Computed values

Formula, Space group, System, Theory, Remark, Result, lab value
InGa₄Al₃N₈, "Cm, #8", "neutral aluminum antisite on the gallium site (site 4 of 4), 32-atom supercell, referenced to the pure elements", optB88-vdW, doubtful: it includes the strain energy of another functional's geometry, formation enthalpy -2.2 eV, -
Zr₂S₃, "R3̄, #148", -, vdW-DF3-opt2, -, electronic density of states near the Fermi level (within about 0.2 eV) 0.452 states/eV per atom, -
Zr₂Si, "I4/mmm, #139", -, r²SCAN+rVV10, -, atomic volume 19 Å^3/atom, Zr2Si (I4/mcm): volume = 19.29 Å³/atom (diffraction)
TaRuCoZn, "F4̄3m, #216", -, r²SCAN, -, E_f -0.3 eV atom⁻¹, -
BaEu₃H₄Cl₄, "I4mm, #107", -, r²SCAN, -, longitudinal sound speed in the polycrystalline material 3.805 km/s; transverse elastic wave velocity in the polycrystal 2.187 km/s; Debye characteristic temperature from elastic data 267.0 K, -
Au₃Sb₂, "Pbam, #55", "(010) facet, 12.6 Å thick film", r²SCAN, -, nearest-neighbor distance averaged over all atoms 2.654 angstrom; slab thickness between the outermost nuclei 11.40 angstrom; minimum nearest-neighbour distance 2.609 angstrom, -
YRh3P, I4mm, "(100) surface, 3.9 Å film", GGA-PBEsol, -, WF 4.3 eV, -
Pd₂Au₂Cu, "C2/m, #12", "substitutional cadmium impurity at the palladium site (next to 7 Au, 3 Cu and 2 Pd), dopant: Cd, 12.5%", r²SCAN, "doubtful: the average over energy may be far from the value at the Fermi level itself, and can even change the other way", electronic density of states near the Fermi level (within about 0.4 eV) 0.379 states/eV per atom, -
ZnCd₃SSe₂Te, "Amm2, #38", -, PBEsol+D3(BJ), -, calculated energy band gap 0.0 eV, -
TaCoSi, "F4̄3m, #216", -, r²SCAN, -, a-axis lattice constant 5.592 angstrom, -
Mn₄AuC₂As, "P6̄m2, #187", "neutral manganese vacancy (site 2 of 2), 32-atom supercell, referenced to the pure elements", r²SCAN+rVV10, -, formation enthalpy 2.7 eV, -
Zr3GeO8, I-42m, "Ti substituting for Zr (4-fold site), 1 in 6", r²SCAN, -, substitutional energy 1.5 eV, -